First-principles data

WCl4 (space group #12)
functional: DFT-PBE
computed minimum vertical gap between the valence and conduction bands: 0.40 eV

andradite (Ca3Fe2Si3O12)
functional: r²SCAN+D4
Fe spin moment: 3.99 μ_B

rutile-type RuO2
functional: r²SCAN+D3
E_f: -1.20 eV/atom
measured: formation enthalpy -72.8 kcal/mol, or -1.05 eV/atom (298 K)

trippkeite CuAs2O4
functional: r²SCAN+rVV10
remark: the highest of several in any direction; with HSE06's ε∞
long-wavelength LO phonon frequency ωLO: 779 cm^-1

Y3Ga5O12 (space group #230)
functional: DFT-r2SCAN
cohesive energy (Ec): 5.85 eV/atom

MgTa2O6 (space group P42/mnm)
functional: r²SCAN0
computed minimum vertical gap between the valence and conduction bands: 5.63 eV
measured: optical gap 4.28 eV (at an unstated temperature, from the absorption edge in transmission, on a single crystal)

Sc5Ge3 (space group #193)
functional: HSEsol
V/N: 19.6 Å³ per atom

Heusler Co2TiGa
functional: RPBE
unit-cell parameter a: 5.884 Å
measured: a = 5.85 Å

Co2SiO4 (space group Pnma)
functional: DFT (LDA)
aggregate shear modulus: 56.2 GPa
isotropic Young's modulus: 152 GPa
effective isotropic Poisson ratio: 0.349
elastic stiffness constant C11: 206 GPa
elastic stiffness constant C12: 113 GPa
elastic stiffness constant C13: 159 GPa
measured: shear modulus 62 GPa (olivine, single crystal, 298 K, isotropic average), Poisson's ratio 0.317 (300 K, isotropic, derived from measured elastic moduli)

ErFeO3 (space group Pnma)
functional: r²SCAN+D3
unit-cell parameter a: 5.565 Å
unit-cell parameter b: 7.532 Å
cell length c: 5.197 Å
measured: a = 5.582, b = 7.591, c = 5.263 Å (diffraction, on the paper's own axes)

layered LiCoO2
functional: PBE+U
V/N: 8.2 Å³ per atom
measured: volume 8.06 Å³/atom (diffraction)

YCd4O(BO3)3 (space group #8)
functional: DFT-PBEsol
E_f: -2.06 eV/atom